First-principles data

When monoclinic GeO7Sc2Ti in Cm, No. 8 is calculated with MACE-MPA-0 (machine-learned potential), the lowest zone-centre optic mode frequency (negative when imaginary) is 116.6 cm⁻¹. We ran SevenNet-0 (machine-learned potential) on Li2TaSbO6 in R3 and found that its lowest zone-centre optic mode frequency (negative when imaginary) is 166.7 cm⁻¹. We ran GGA-PBEsol on antiperovskite ClNa3O ((111) plane strained biaxially by +1%) and found that its lattice parameter a is 4.502 Å, its theoretical density is 2.192 g cm⁻³, its mean nearest-neighbour (NN) spacing is 2.434 Å, its shortest O–neighbor distance in the first coordination shell is 2.251 Å, its maximum first-shell bond length around oxygen is 2.251 Å and its ε_zz (z normal to the (111) plane) is -0.682 %. When unstrained ClNa3O (Pm-3m) is measured, a = 4.5 Å. We ran PET-OMAD-S (machine-learned potential) on orthorhombic Al2B2N3Sb in Amm2, No. 38 (under an applied pressure of 6 GPa) and found that its atomic volume is 12.9 Å³/atom. We ran PET-OMAD-S (machine-learned potential) on tetragonal Al3As2P in I-4m2, No. 119 and found that its atomic volume is 22.0 Å³/atom. We ran SevenNet-0 (machine-learned potential) on tetragonal Cs2O8RbTa in I-42m, No. 121 ((001) plane strained biaxially by +1%) and found that its elastic strain energy is 0.582 meV/atom and its ⟨σ_∥⟩ (tension positive) is 0.491 GPa. When hexagonal FeLaNi4 in P-6m2, No. 187 ((11-20) plane strained biaxially by +1.2%) is calculated with DFT-LDA, the mean density of states in a window of roughly ±0.2 eV centred on E_F is 1.001 states/eV per atom, the spin polarization P close to the Fermi level is -60.58 % and the largest local spin magnetic moment μ_spin is 2.681 Bohr magnetons. Experimentally, unstrained FeLaNi4 (alloy, P6/mmm) has an ordered moment of 2.11 μB (for Fe, 20 K, neutron powder diffraction). We ran r2SCAN meta-GGA on monoclinic HfSi4Ti in P2/c, No. 13 and found that its mean density of states in a window of roughly ±0.4 eV centred on E_F is 0.312 states/eV per atom. When tetragonal O6Pb2SnTi in P4/mmm, No. 123 is calculated with SevenNet-l3i5+D3(BJ) (machine-learned potential), the atomic volume is 13.0 Å³/atom. When hexagonal AuPt in P-6m2, No. 187 ((0001) plane strained biaxially by +0.75%) is calculated with PET-OMAD-S (machine-learned potential), the elastic strain energy is 1.705 meV/atom and the ⟨σ_∥⟩ (tension positive) is 2.284 GPa. When rhombohedral Al3CoCu3 in R3m, No. 160 ((0001) in-plane biaxial strain of +2.4%, no out-of-plane cell relaxation) is calculated with GGA-PBEsol, the mean density of states in a window of roughly ±0.2 eV centred on E_F is 0.500 states/eV per atom, the spin polarization P close to the Fermi level is -16.08 %, the largest local spin magnetic moment μ_spin is 0.624 Bohr magnetons, the elastic strain energy is 12.62 meV/atom and the ⟨σ_∥⟩ (tension positive) is 6.448 GPa. When monoclinic AsSSe2Tl3 in Cm, No. 8 is calculated with GGA-PBE, the atomic volume is 31.1 Å³/atom.